Calculated properties

SiSe<sub>2</sub> [Ibam], under uniaxial strain of -1.2% in the [001] direction by PBE+D3 -> V/N 28.4 A^3/atom; vs lab value: unstrained SiSe2 (Ibam): volume 28.28 Å³/atom (diffraction)
LaAsP2 [C2/m] by GGA-PBEsol -> V/N 20.6 A^3/atom
SnGeTe2 [P4/mmm] by PET-MAD-S 1.6 (machine-learned potential) -> V/N 29.7 A^3/atom
Pb4SSe3 [P4/mmm] by GGA-PBE -> V/N 29.3 A^3/atom
NiIr<sub>2</sub>CoSi<sub>4</sub> [Pm], external pressure of 12 GPa by MACE-MPA-0 (machine-learned potential) (remark: doubtful: it relaxed to a cell whose proportions differ from the given one's by over 8%) -> V/N 12.5 A^3/atom
Mn<sub>3</sub>TeO<sub>6</sub> [R3] by MACE-MPA-0 (machine-learned potential) -> V/N 12.4 A^3/atom; vs lab value: Mn3TeO6 (R-3): volume 12.11 Å³/atom (293 K, diffraction)
AlGa<sub>2</sub> [I4/mmm] by PET-OMat-S (machine-learned potential) -> V/N 18.2 A^3/atom
ordered Ge<sub>0.375</sub>Si<sub>0.625</sub> [Cm], biaxially strained by +1.5% in the (100) plane by Tersoff (force field) -> V/N 22.6 A^3/atom
HgNa<sub>4</sub>P<sub>2</sub> [R-3m] by PET-OMat-S (machine-learned potential) -> V/N 26.7 A^3/atom; vs lab value: volume 26.32 Å³/atom (diffraction)
ordered Hf<sub>0.75</sub>Zr<sub>0.25</sub>O<sub>2</sub> [P-4m2] by PET-OMAD-S (machine-learned potential) -> V/N 10.9 A^3/atom
Hf4AlN3 [P63/mmc], +1% biaxial strain in the (0001) plane by GGA-PBEsol -> V/N 13.5 A^3/atom
WNbSSe<sub>3</sub> [P3m1], biaxially strained by -1% in the (0001) plane by PBE+D3(BJ) -> V/N 19.5 A^3/atom
Zn<sub>3</sub>Cd<sub>2</sub>MgO<sub>6</sub> [Cm], under uniaxial strain of -3% in the [001] direction by GGA-PBEsol -> V/N 13.1 A^3/atom
Ni<sub>3</sub>Co<sub>3</sub>Fe<sub>2</sub> [Pmmm] by PET-OMat-S (machine-learned potential) -> V/N 11.0 A^3/atom
ordered In<sub>0.75</sub>Al<sub>0.25</sub>As [R3m] by PET-MAD-S 1.6 (machine-learned potential) -> V/N 27.0 A^3/atom
PtNbS<sub>2</sub>Se<sub>2</sub> [C2/m] by DFT-LDA -> V/N 19.9 A^3/atom
Sn<sub>3</sub>SeTe<sub>2</sub> [C2/m], under uniaxial strain of -1.6% in the [010] direction by GGA-PBEsol -> V/N 29.3 A^3/atom
Tl2ClI [Amm2], -1.5% uniaxial strain along [100] by GGA-PBEsol -> V/N 33.8 A^3/atom
WSnO<sub>5</sub> [Cc], external pressure of 6 GPa by GGA-PBEsol -> V/N 11.4 A^3/atom
AlCr<sub>3</sub>N [Pm-3m] by GGA-PBEsol -> V/N 10.8 A^3/atom
ordered HgSe<sub>0.25</sub>Te<sub>0.75</sub> [R3m] by GGA-PBE -> V/N 35.4 A^3/atom
LaYCu2Sb4 [P4mm] by SevenNet-l3i5 (machine-learned potential) -> V/N 24.1 A^3/atom
In<sub>2</sub>MgLi [F-43m], external pressure of 6 GPa by GGA-PBEsol -> V/N 19.4 A^3/atom
RuZrPb<sub>2</sub>O<sub>6</sub> [Pmm2] by GGA-PBE -> V/N 13.9 A^3/atom
AlBN<sub>2</sub> [P-6m2] by rev-vdW-DF2 -> V/N 12.4 A^3/atom
rhombohedral Sb by revTPSS -> V/N 30.2 A^3/atom; vs lab value: volume 30.21 Å³/atom (299 K, diffraction)
NiLaBN [P4/nmm] by PET-MAD-S 1.6 (machine-learned potential) -> V/N 12.9 A^3/atom; vs lab value: volume 13.29 Å³/atom (diffraction)
AgTa<sub>2</sub> [I4/mcm] by PET-OMat-S (machine-learned potential) -> V/N 18.2 A^3/atom
ZrPtSi [F-43m] by GGA-PBEsol -> V/N 18.7 A^3/atom; vs lab value: ZrPtSi (Pnma): volume 16.17 Å³/atom (295 K, diffraction)
SiC [P3m1] by r²SCAN -> V/N 10.3 A^3/atom; vs lab value: SiC (R3m): volume 10.36 Å³/atom (diffraction)
Li<sub>4</sub>Ag<sub>3</sub>NaS<sub>4</sub> [P-43m] by CHGNet 0.3.0 (machine-learned potential) -> V/N 18.6 A^3/atom
olivine MnLiPO<sub>4</sub>, biaxially strained by +1.2% in the (001) plane by PET-OMat-S (machine-learned potential) -> V/N 11.3 A^3/atom; vs lab value: unstrained MnLiPO4 (Pnma): volume 10.81 Å³/atom (diffraction)